pyrochlore Lu2V2O7 (Fd-3m), spins alternating (001) planes
functional: vdW-DF
remark: doubtful: it includes the strain energy of another functional's geometry
energy relative to the ferromagnetically initialized configuration: 33.77 meV per V atom

Cl3 Ge1 Rb1 (Cmcm, no. 63)
functional: M05
calculated lowest direct bandgap: 4.591 eV
measured: Cl3 Ge1 Rb1 (P21/m): optical gap 3.9 eV (powder, UV-visible absorption edge)

C₄H₁₂Br₄FeN (F4̄3m, no. 216)
functional: rVV10
formation energy: -0.4 eV atom⁻¹

Ag1 As1 Ba1 O4 (P4̄2c, no. 112)
functional: HSE06
photon energy at which the absorption coefficient reaches 10 μm⁻¹: 6.030 eV
reflectance at 589 nm: 6.336 %
n(589 nm): 1.673
extinction coefficient at 589 nm: 0.000
n(193 nm): 1.916
extinction coefficient at 193 nm: 0.249

Ca1 O8 Pd4 (R3̄m, no. 166), (0001) plane strained biaxially by +1.5%
functional: r²SCAN+rVV10
remark: doubtful: the average over energy may be far from the value at the Fermi level itself, and can even change the other way
near-Fermi-level density of states (DOS, window half-width ≈ 0.4 eV): 0.726 states/eV per atom

Ni5 Pd3 (Cmmm, no. 65)
functional: TM
near-Fermi-level density of states (DOS, window half-width ≈ 0.2 eV): 1.388 states/eV per atom
spin polarisation near the Fermi level: -77.90 %
maximum atom-resolved spin moment: 0.824 μ_B

B6 Nb1 V1 (Cm, no. 8)
functional: MACE-MPA-0 (machine-learned potential)
volume: 9 Å^3/atom

ordered Mg₀.₄Hg₀.₆Se (I4̄m2, no. 119)
functional: PET-MAD-S 1.6 (machine-learned potential)
frequency of the lowest Γ-point optical mode (negative values denote imaginary frequencies): 22.29 1/cm

O1 Ti6 (P3̄1m, no. 162), uniaxial [0001] strain of -1%
functional: r2SCAN
volume: 15 Å^3/atom
measured: unstrained O1 Ti6 (P-31m): volume 15.43 Å³/atom (diffraction)

Co1 Ni2 (C2/m, no. 12), -3% strain along [010], no Poisson relaxation
functional: vdW-DF2
near-Fermi-level density of states (DOS, window half-width ≈ 0.2 eV): 1.027 states/eV per atom
spin polarisation near the Fermi level: -69.86 %
maximum atom-resolved spin moment: 1.564 μ_B

Cl4 Ge1 Mn1 (C2/m, no. 12)
functional: rVV10
VRH shear modulus G: 11.33 GPa
VRH-averaged elastic modulus E: 29.38 GPa
maximum atom-resolved spin moment: 4.482 μ_B
Poisson's ratio ν_H in the Hill approximation: 0.297

WAl2 (P6422)
functional: r2SCAN
near-Fermi-level density of states (DOS, window half-width ≈ 0.2 eV): 0.698 states/eV per atom

Ca2 Ir3 Si1 (R3̄m, no. 166)
functional: HSE06
calculated band gap: 0.0 eV

C₂₆H₁₈N₄Ni (Cmc2₁, no. 36), at a pressure of 4 GPa
functional: HSE06
calculated lowest direct bandgap: 1.994 eV

Ca1 Co1 In1 (Pnma, no. 62), at a pressure of 0.5 GPa
functional: HSE06
near-Fermi-level density of states (DOS, window half-width ≈ 0.4 eV): 0.599 states/eV per atom

ordered CdHf₀.₅Zr₀.₅N₂ (Cmmm, no. 65)
functional: r2SCAN
near-Fermi-level density of states (DOS, window half-width ≈ 0.4 eV): 0.223 states/eV per atom
total energy with respect to the P2/m-ordered phase: 221.4 meV atom⁻¹